B$_4$Ir$_3$Ru$_3$Th$_2$ [Imm2, orthorhombic] was studied in BEEF-vdW, where its average volume per atom equals 14 Å³ per atom. Within DFT (PBE), O$_4$Ti$_3$ [P2$_1$/m, monoclinic] is found to have a net magnetic moment μ of 0.0 Bohr magnetons per atom. Sr4GeO6 [R-3c] (compare: mixture) was studied in RPBE against the same mixture, where its ΔE$_{RPBE}$ vs. competing-phase mixture equals 116 meV per atom. chalcopyrite copper gallium disulfide [I$\bar{4}$2d, tetragonal] was studied in an optimally tuned hybrid (PBE-based), where its optimally tuned short-range exact-exchange fraction equals 25.2 % and its spread of the WF selected for tuning equals 3.57 Å². Within DFT (r2SCAN), BeLuSi [P6$_3$/mmc, hexagonal] is found to have a net magnetic moment μ of 0.0 Bohr magnetons per atom. Within r2SCAN+U+rVV10, Cl$_6$CrCsNb [Cc, monoclinic] is found to have an E$_f$ of -1.6 eV per atom. CsRhP [P4/nmm] was studied in DFT (PBE), where its E$_f$ equals -0.6 eV per atom. Sr3OsO6 [P21/c] was studied in DFT (r2SCAN) (remark: the crystal is unstable), where its energy released on CO$_2$ uptake equals 2.50 eV per molecule. trilithium phosphate [Pnma, orthorhombic] was studied in evGW0, where its theoretical band gap equals 10.2 eV. Experimentally, Li3PO4 (Pnma) has an optical gap of 8.37 eV (single crystal, 78 K, optical absorption edge at K = 100 cm-1). AgAuF$_2$O [Pnma, orthorhombic] was studied in DFT (PBE), where its average volume per atom equals 17 Å³ per atom. Within r2SCAN+U, cubic double perovskite MnMoO$_6$Sr$_2$ is found to have a D$_{calc}$ of 5.41 g cm⁻³ and a decomposition energy ΔE$_d$ (compound minus competing phases) of 27 meV per atom. Experimentally, MnMoO6Sr2 (Fm-3m) has a density of 5.516 g/cm³ ((NH4)3FeF6 type, X-ray density). Within DFT (PBE), Mn$_3$Pd$_{11}$ [Cmmm, orthorhombic] is found to have a largest local moment of 3.95 μB, a magnetization of 0.25 T, an abs(P(E$_F$)) of 2 % and a magnetic energy difference ΔE = E$_{other}$ − E$_{FM}$ (lowest-energy other order) of -6 meV per magnetic atom. I$_6$PtTe$_2$ [P$\bar{1}$, triclinic] was studied in r2SCAN+rVV10, where its D$_{calc}$ equals 5.92 g cm⁻³, its decomposition energy ΔE$_d$ (compound minus competing phases) equals 28 meV per atom and its cohesive energy equals 2.37 eV per atom. Within HSEsol, La2NH3 [P-3m1] is found to have a net magnetic moment μ of 0.0 Bohr magnetons per atom. CuLi$_3$MgN$_2$ [Imma, orthorhombic] was studied in hybrid DFT (HSE06), where its theoretical band gap equals 1.6 eV. Within DFT (r2SCAN), Mg$_2$N$_5$NbTi$_2$ [I4$_1$/a, tetragonal] is found to have a rigidity modulus of 177 GPa and an elastic modulus (E) of 427 GPa.